Computed values

When BaPdO3 (space group P63mc, No. 186) is calculated with PBEsol+U (remark: doubtful), the hole effective mass (harmonic mean over directions) is 3.155 m0.

When Ge2SiC (space group Pmm2) (+1.5% biaxial strain in the (001) plane) is calculated with GGA-PBEsol (remark: doubtful: the k-mesh, or the interpolation on it, may be too coarse), the E_strained − E_unstrained is 4.157 meV/atom and the mean biaxial stress (tension positive) is 2.845 GPa.

We ran GGA-PBEsol on ScAu2AgGa2 (space group P-3m1) (remark: without LO-TO splitting) and found that its highest Γ-point phonon frequency is 210 1/cm.

We ran LDA on Ca2CdTe3 (space group P-3m1) (on the lattice of Ca2MgTe3) and found that its computed minimum direct band gap is 1.605 eV.

We ran GGA-PBEsol on Ba2Ag3P (space group Pmm2, No. 25) and found that its resistivity ρ at 300 K is 33.1 μΩ·cm.

When ordered In0.5Ga0.5Te (space group R3m, No. 160) is calculated with HSE06+D3(BJ), the formation energy per atom is -0.37 eV atom⁻¹.

We ran MACE-MPA-0 (machine-learned potential) on YTi2Al6 (space group P6/mmm, No. 191) and found that its elastic modulus C44 is 72.14 GPa, its ν_VRH is 0.214, its longitudinal sound velocity vl (polycrystalline) is 6.716 km s⁻¹, its vt (polycrystal) is 4.052 km s⁻¹ and its elastic Debye temperature θD is 515.2 K.

We ran r2SCAN+rVV10 on WMo2STe3Se2 (space group Cm, No. 8) (ε_biax = -1.5% in the (001) plane) and found that its mean atomic volume is 22.8 Å³ per atom.

We ran HSE12 on Pd3Au (space group I4/mmm, No. 139) (ε_biax = -2.25% in the (100) plane) (remark: without LO-TO splitting) and found that its highest Γ-point phonon frequency is 194 1/cm.

When CsLi2Sb (space group Fm-3m, No. 225) is calculated with HSE06, the lowest ω_opt(Γ) (< 0 if imaginary) is 67.46 1/cm.

We ran HSE06 on Ta4NbW (space group C2/m) (+0.8% biaxial strain in the (010) plane) and found that its N(E) within ~0.2 eV of EF is 0.908 states/eV per atom, its E_strained − E_unstrained is 2.305 meV/atom and its mean biaxial stress (tension positive) is 2.732 GPa.

When Al2S2Se (space group Imm2, No. 44) is calculated with HLE16, the direction-averaged optical dielectric constant is 4.213 and the long-wavelength index of refraction (isotropic average) is 2.053.

We ran PBEsol+DMFT on Sc3CoPd2Ag3Zn3 (space group Imm2, No. 44) and found that its maximum PM-phase persistent d-shell moment is 0.751 μ_B, its largest instantaneous d-electron local moment is 1.542 μ_B and its quasiparticle mass enhancement 1/Z is 1.474.

We ran r²SCAN on Cu3Sn (space group P63/mmc, No. 194) (ε_biax = -1.5% in the (11-20) plane) and found that its unit-cell parameter a is 5.503 angstrom, its c is 4.175 angstrom, its calculated density is 9.225 g/cc, its mean nearest-neighbour distance is 2.593 angstrom, its distance from copper to the closest atom in its first coordination shell is 2.560 angstrom and its distance from copper to the furthest atom in its first coordination sphere is 3.067 angstrom. When unstrained Cu3Sn (phase not stated) is measured, the density is 8.9 g/cm³ (298 K).

When Cs2GeP2 (space group Ibam) (-3.6% biaxial strain in the (100) plane) is calculated with HSE06, the computed energy band gap is 1.91 eV.

We ran r²SCAN on RbNaMg2As2 (space group P4mm, No. 99) (lattice fixed to that of KNaMg2As2) and found that its low-frequency dielectric constant is 13.3.

When Sr6SiGeO2 (space group Imm2, No. 44) (under an applied pressure of 0.5 GPa) is calculated with HSE06, the mean atomic volume is 25.5 Å³ per atom.

We ran PET-MAD-S 1.6 (machine-learned potential) on NiAs-type SnCu (ε_biax = +1% in the (0001) plane) and found that its mean atomic volume is 18.9 Å³ per atom. As measured, unstrained SnCu (P63/mmc) has a volume of 19.33 Å³/atom (diffraction).

When ZrTeSe4 (space group C2/m, No. 12) is calculated with PET-OMat-S+D3(BJ) (machine-learned potential), the bulk modulus is 36 GPa.

When Bi2O2Te (space group I4/mmm, No. 139) (uniaxial [001] strain of +3%) is calculated with r²SCAN, the unit-cell parameter a is 3.965 angstrom, the c is 13.18 angstrom, the calculated density is 9.262 g/cc, the mean nearest-neighbour distance is 2.568 angstrom, the distance from bismuth to the closest atom in its first coordination shell is 2.343 angstrom and the distance from bismuth to the furthest atom in its first coordination sphere is 2.343 angstrom. In experiments on unstrained Bi2O2Te (tetragonal layered, I4/mmm), a = 3.98, c = 12.7 Å.

We ran EV93 on BaSiO3 (space group P212121) and found that its direction-averaged optical dielectric constant is 2.912 and its long-wavelength index of refraction (isotropic average) is 1.707. Experiment gives it a refractive index of 1.67.

We ran GGA-PBEsol on wurtz-stannite Ag2CdSiS4 (ε_biax = -0.8% in the (010) plane) and found that its E_strained − E_unstrained is 0.664 meV/atom and its mean biaxial stress (tension positive) is -0.613 GPa.

We ran EV93 on Mn3Ge (space group I4/mmm, No. 139) (+1% biaxial strain in (100), no Poisson relaxation) (remark: not the ground state) and found that its magnetization M is 1.25 μB per atom. In the lab, unstrained Mn3Ge (D0_22, I4/mmm) shows a saturation moment per atom of 0.23 μB (298 K, composition Mn3.4Ge).

When BaPt4Ga (space group F-43m, No. 216) is calculated with PET-OMat-S (machine-learned potential), the mean atomic volume is 20.0 Å³ per atom.